DFT results

compound	space group	system	measured	method	result
BaHgO2	C2/m	-	-	r²SCANh	computed band gap 3.79 eV
NiMn3N	P21/m	-	-	r²SCAN+rVV10	largest local moment 3.60 μB; volume magnetization μ0M 0.00 T; abs((N_↑ − N_↓)/(N_↑ + N_↓)) at EF 0.0 %; FM stabilisation energy against the most favourable competing order -162.9 meV per magnetic atom
La4Ni3O8	I4/mmm	-	volume 13.72 Å³/atom (diffraction)	r²SCAN+rVV10	volume 13.5 Å^3/atom
CrFeF6	Imma	-	-	r²SCAN+U	formation energy from the elements -2.82 eV/atom
BeMnZr	Cmcm	NM calculation	-	r²SCAN	formation energy from the elements 0.00 eV/atom
NbTiS4	P2/m	-	-	derived from the RPA on formation and cohesion (on PBEsol's orbitals)	ΔEf per S atom (RPA) -1.85 eV
Ru7Cu3O20	Cmmm	-	-	r²SCAN	formation energy from the elements -1.02 eV/atom
InYTe2	R-3m	-	-	r²SCAN+rVV10	mass density 5.73 g/cm³; E_compound − E_competing phases 19 meV/atom; cohesion energy 4.14 eV/atom
Na2LiPt3	P63/mmc	-	-	r²SCAN	mass density 10.24 g/cm³; E_compound − E_competing phases -44 meV/atom; cohesion energy 3.94 eV/atom; density of states at the Fermi level 0.22 per eV per atom
In2PdRh	P4/mmm	-	-	r²SCAN	volume 16.9 Å^3/atom
Cs2MgSn	P3121	-	-	HSE	computed band gap 0.67 eV
Pb3O2S	I4/mmm	-	-	HSE	computed Eg^dir 0.43 eV
Eu2CoAl6	Fm-3m	-	-	GGA-PBE	mass density 5.09 g/cm³; cohesion energy 3.67 eV/atom; density of states at the Fermi level 0.63 per eV per atom
ZrCo2Si2	I4/mmm	-	-	r²SCAN	net magnetic moment μ 0.00 μB/atom
SrBe2CrN4	P31c	-	-	HSE	computed Eg^dir 2.57 eV
K2NbClF6	Fmm2	-	-	r²SCAN+rVV10	net magnetic moment μ 0.00 μB/atom